Task: estimate the PET-OMat-S (machine-learned potential) result for TaNbCN (Pmm2) (+3% uniaxial strain along [010], other dimensions held).
Answer: strain energy Es 15.91 meV per atom and stress along the uniaxial loading direction (positive for tension) 14.98 GPa

Q: What does GGA-PBE give for ZrCr6Ga6 (#71)?
A: The cell volume per atom is 14 Å3/atom.

In experiments on NaNO3 (R-3c), the refractive index is 1.5 (nitratine, at 589 nm, mean refractive index) and the size of the birefringence is 0.25 (single crystal, green light, optically negative).
Task: estimate the DFT-LDA result for calcite-type NaNO3.
Answer: mean clamped-ion dielectric constant 2.262, mean long-wavelength refractive index 1.504 and extraordinary minus ordinary refractive index -0.227

Task: estimate the DFT-LDA result for CrMnO4 (Cmmm) (at 10 GPa).
Answer: density of electronic states g(E) within roughly 0.2 eV on either side of the Fermi level 0.468 states/eV per atom, spin polarisation near the Fermi level -51.67 % and largest local spin magnetic moment μ_spin 2.136 Bohr magnetons

Experimentally, unstrained Nb3Te4 (P63/m) has a volume of 25.69 Å³/atom (diffraction).
Task: estimate the GGA-PBE result for Nb3Te4 (#176) (biaxially strained by +0.5% in the (0001) plane).
Answer: cell volume per atom 26 Å3/atom

Q: What does MACE-MPA-0 (machine-learned potential) give for LaYNb2O8 (C2)?
A: The frequency of the lowest Γ-point optical mode (negative values denote imaginary frequencies) is 111.3 cm-1.

Q: What does GGA-PBE give for a sheet of MoSe2?
A: The ionization energy is 5.3 eV.

Q: What does GGA-PBEsol give for ordered Ga0.25Al0.75N (#6)?
A: The shortest Ga–X distance (X in the first shell) is 1.933 Å and the longest Ga bond length in the first coordination shell is 1.958 Å.

Q: What does B3LYP give for ScInN2 (R-3m)?
A: The computed direct gap Eg,dir is 4.151 eV.

Task: estimate the AM05 result for ordered Hf0.625Ti0.375N (#12) ([010]–[001] shear strain: +1.8%).
Answer: computed band gap Eg 0.0 eV

Q: What does r2SCAN meta-GGA give for TiNbMoSi6 (#3)?
A: The shortest Ti–X distance (X in the first shell) is 2.560 Å and the longest Ti bond length in the first coordination shell is 2.822 Å.

Q: What does r2SCAN meta-GGA give for HfZr2CN2 (#156)?
A: The cell volume per atom is 12 Å3/atom.

Q: What does PET-OMat-S (machine-learned potential) give for ZnSiS3 (R3c) (+1% uniaxial strain along [0001])?
A: The cell volume per atom is 17 Å3/atom.

When VNi3 (I4/mmm) is measured, the volume is 11.31 Å³/atom (diffraction).
Q: What does GGA-PBEsol give for D022 VNi3?
A: The cell volume per atom is 11 Å3/atom.

Q: What does PET-MAD-S 1.6 (machine-learned potential) give for Pd2Mg3 (#164)?
A: The c44 is 30.37 GPa, the Hill-averaged Poisson ratio is 0.319, the longitudinal acoustic velocity (polycrystalline average) is 4.600 km/s, the transverse wave speed cT in a polycrystalline solid is 2.374 km/s and the θD from the mean sound velocity is 298.4 K.

Task: estimate the PBE+D3(BJ) result for InSbSe3 (R3m) (remark: without LO-TO splitting).
Answer: highest phonon wavenumber at q = 0 (without LO–TO splitting) 204 cm-1